DFT results

| crystal | symmetry | case | experiment | theory | remark | result |
|---|---|---|---|---|---|---|
| MgCN2 | C2/m | - | - | PBEsol | doubtful: two programs disagree under PBEsol | mean lattice thermal conductivity at 300 K 25.54 W/(m K); mean lattice thermal conductivity at 300 K with a single isotope of each element 26.27 W/(m K) |
| SiP | P-3m1, no. 164 | -0.5% biaxial strain in the (0001) plane | - | PET-OMat-S+D3(BJ) (machine-learned potential) | - | mean lattice thermal conductivity at 300 K 63.38 W/(m K); lattice thermal conductivity across the c axis at 300 K 91.90 W/(m K); lattice thermal conductivity along the c axis at 300 K 6.343 W/(m K); mean lattice thermal conductivity at 300 K with a single isotope of each element 65.08 W/(m K) |
| zincblende InP | - | - | thermal conductivity 0.68 W/(cm K) (300 K, n-type) | r2SCAN | - | mean lattice thermal conductivity at 300 K 78.07 W/(m K); mean lattice thermal conductivity at 300 K with a single isotope of each element 78.91 W/(m K) |
| LuBiO3 | R-3 | - | - | PET-OMat-S (machine-learned potential) | - | mean lattice thermal conductivity at 300 K 2.939 W/(m K); lattice thermal conductivity across the c axis at 300 K 3.034 W/(m K); lattice thermal conductivity along the c axis at 300 K 2.748 W/(m K); mean lattice thermal conductivity at 300 K with a single isotope of each element 2.939 W/(m K) |
| ordered HfSe<sub>1.5</sub>S<sub>0.5</sub> | P-3m1, no. 164 | - | - | PET-OMat-S+D3(BJ) (machine-learned potential) | - | mean lattice thermal conductivity at 300 K 5.725 W/(m K); lattice thermal conductivity across the c axis at 300 K 7.539 W/(m K); lattice thermal conductivity along the c axis at 300 K 2.097 W/(m K); mean lattice thermal conductivity at 300 K with a single isotope of each element 5.769 W/(m K) |
| Al<sub>2</sub>O<sub>3</sub> | Cmc2<sub>1</sub>, no. 36 | +2% biaxial strain in the (001) plane | unstrained Al2O3 (α, R-3c): thermal conductivity 40 W/(m K) (approximate) | PET-OMat-S (machine-learned potential) | - | mean lattice thermal conductivity at 300 K 35.24 W/(m K); mean lattice thermal conductivity at 300 K with a single isotope of each element 35.31 W/(m K) |
| GaAl2As3 | P3m1 | - | - | PET-MAD-S 1.6 (machine-learned potential) | - | mean lattice thermal conductivity at 300 K 43.82 W/(m K); lattice thermal conductivity across the c axis at 300 K 48.18 W/(m K); lattice thermal conductivity along the c axis at 300 K 35.09 W/(m K); mean lattice thermal conductivity at 300 K with a single isotope of each element 44.37 W/(m K) |
| MgZnTe2 | P-4m2 | -2.4% uniaxial strain along [001] | - | r2SCAN | - | mean lattice thermal conductivity at 300 K 11.75 W/(m K); lattice thermal conductivity across the c axis at 300 K 12.16 W/(m K); lattice thermal conductivity along the c axis at 300 K 10.92 W/(m K); mean lattice thermal conductivity at 300 K with a single isotope of each element 12.22 W/(m K) |
| CdI2-type HfSe<sub>2</sub> | - | - | - | r²SCAN+D3(BJ) | - | mean lattice thermal conductivity at 300 K 8.276 W/(m K); lattice thermal conductivity across the c axis at 300 K 11.41 W/(m K); lattice thermal conductivity along the c axis at 300 K 2.006 W/(m K); mean lattice thermal conductivity at 300 K with a single isotope of each element 8.363 W/(m K) |
| beta-HgS | F-43m, no. 216 | - | - | PBEsol | - | mean lattice thermal conductivity at 300 K 1.649 W/(m K); mean lattice thermal conductivity at 300 K with a single isotope of each element 1.653 W/(m K) |
| cubic perovskite KTaO<sub>3</sub> | - | - | thermal conductivity 13.1 W/(m K) (300 K) | PET-OMat-S (machine-learned potential) | - | mean lattice thermal conductivity at 300 K 11.17 W/(m K); mean lattice thermal conductivity at 300 K with a single isotope of each element 11.22 W/(m K) |
| ordered Mg<sub>0.5</sub>Zn<sub>0.5</sub>O | P6<sub>3</sub>mc, no. 186 | - | - | PET-MAD-S 1.6 (machine-learned potential) | - | mean lattice thermal conductivity at 300 K 38.10 W/(m K); lattice thermal conductivity across the c axis at 300 K 45.07 W/(m K); lattice thermal conductivity along the c axis at 300 K 24.18 W/(m K); mean lattice thermal conductivity at 300 K with a single isotope of each element 41.64 W/(m K) |
| Al2PSb | Pmc21 | +1% biaxial strain in the (001) plane | - | PET-OMat-S+D3(BJ) (machine-learned potential) | - | mean lattice thermal conductivity at 300 K 24.63 W/(m K); mean lattice thermal conductivity at 300 K with a single isotope of each element 24.96 W/(m K) |
| AgCuIn<sub>2</sub>S<sub>4</sub> | I-4, no. 82 | - | - | PET-OMAD-S (machine-learned potential) | - | mean lattice thermal conductivity at 300 K 2.268 W/(m K); lattice thermal conductivity across the c axis at 300 K 2.292 W/(m K); lattice thermal conductivity along the c axis at 300 K 2.219 W/(m K); mean lattice thermal conductivity at 300 K with a single isotope of each element 2.273 W/(m K) |
| Cu<sub>2</sub>GaAlSe<sub>4</sub> | I-4, no. 82 | - | - | PET-OMAD-S+D3(BJ) (machine-learned potential) | doubtful | mean lattice thermal conductivity at 300 K 6.141 W/(m K); lattice thermal conductivity across the c axis at 300 K 6.105 W/(m K); lattice thermal conductivity along the c axis at 300 K 6.213 W/(m K); mean lattice thermal conductivity at 300 K with a single isotope of each element 6.202 W/(m K) |
| ordered Ge<sub>0.25</sub>Si<sub>0.75</sub> | P3m1, no. 156 | at 8 GPa | Ge0.25Si0.75 (alloy, amorphous): thermal conductivity 0.76 W/(m K) (298 K, cross-plane, sputtered film), thermal conductivity 0.76 W/(m K) (298 K, sputtered film, out-of-plane) | PBEsol | doubtful: two programs disagree under PBEsol | mean lattice thermal conductivity at 300 K 53.48 W/(m K); lattice thermal conductivity across the c axis at 300 K 60.37 W/(m K); lattice thermal conductivity along the c axis at 300 K 39.72 W/(m K); mean lattice thermal conductivity at 300 K with a single isotope of each element 59.31 W/(m K) |